First-principles data

formula, space group, case, method, remark, result, measured
rhombohedral YNaOS, #166, -, SevenNet-l3i5 (machine-learned potential), -, volume 18.2 Å^3/atom, -
monoclinic Fr₂Tl₂I₃Br, #6, +2% [001] uniaxial strain, PBEsol, -, lowest ω_opt(Γ) (< 0 if imaginary) 14.80 cm-1, -
orthorhombic Ag₃Al₅, #38, -, PBEsol, -, incompressibility 96 GPa, -
rhombohedral HgCdSTe, #160, -, MACE-MPA-0 (machine-learned potential), without LO-TO splitting, top zone-centre optical mode 245 cm-1, -
tetragonal BaMn₂Sn₂, #139, "+2.25% shear, axes [100] and [001]", PBEsol+SOC, -, DOS within ~0.2 eV of EF 0.386 states/eV per atom; maximum local spin moment 3.731 μB; highest atom-resolved orbital moment mL in absolute value 0.016 μB, -
MgCd2Hg2Se5, I-4m2, "-3.6% uniaxial strain along [110], other dimensions held", HSE06, without LO-TO splitting, top zone-centre optical mode 310 cm-1, -
tetragonal MgGe₃O₄, #107, -, mBJ, -, average electron effective mass 0.46 mₑ, -
monoclinic Ba₂Mg₄Se₅S, #5, -, PET-OMat-S (machine-learned potential), -, volume 26.5 Å^3/atom, -
Pb4As2ClBr, P2/m, -, SevenNet-l3i5 (machine-learned potential), -, VRH shear modulus G 9.68 GPa; isotropic Young's modulus in the Voigt–Reuss–Hill (VRH) scheme 26.65 GPa; ν_VRH 0.376; polycrystalline P-wave velocity 2.556 km/s; polycrystalline transverse sound velocity 1.139 km/s; Debye temperature from elastic constants 122.5 K, -
In4Co4BiSb3, P-43m, +1% uniaxial strain along [110], PBEsol, -, theoretical band gap 0.00 eV, -
monoclinic Rb₂ThAu₂Se₄, #12, -, PBEsol, -, volume 27.7 Å^3/atom, -
orthorhombic WAl₂, #63, under 6 GPa pressure, optB86b-vdW, -, theoretical band gap 0.00 eV, -
cubic RbSrMg₄, #216, -, mBEEF, -, volume 33.8 Å^3/atom, -
trigonal AgSnGaF₆, #149, -, PBEsol, -, lowest ω_opt(Γ) (< 0 if imaginary) -32.95 cm-1; direction-averaged optical dielectric constant 3.158; direction-averaged n(0) 1.777; optical birefringence (extraordinary minus ordinary) -0.019, -
CsSnH2Br, Cm, -, LDA, -, average electron effective mass 0.43 mₑ, -
rhombohedral tetraarsenic triselenide (As₄Se₃), #166, under 6 GPa pressure, rVV10, without LO-TO splitting, top zone-centre optical mode 262 cm-1, -
AgBiOSe, P4/nmm, -, PBEsol, -, Debye temperature from elastic constants 252.3 K, -
CaMg3Sb2N6, P1, -, LDA, -, theoretical direct band gap 1.609 eV, -
CaPS3, R-3, -, LDA, -, C33 32.30 GPa; C44 11.07 GPa; ν_VRH 0.272, -
orthorhombic CdZn₂Se₃, #44, under 4 GPa pressure, PBEsol, without LO-TO splitting, top zone-centre optical mode 244 cm-1, -
NO2, P-1, -, optB86b-vdW, -, volume 12.8 Å^3/atom, "NO2 (P21/c): volume 13.54 Å³/atom (228 K, diffraction)"
InTi2C, R3m, -, r²SCAN+SOC, -, volume 15.0 Å^3/atom, -
rhombohedral Cd₃HgS₃Te, #160, -, evGW0@r²SCAN, -, theoretical band gap 1.06 eV, -
BaFeTeO6, P312, -, PBE0, -, net magnetic moment μ 0.22 μB per atom, -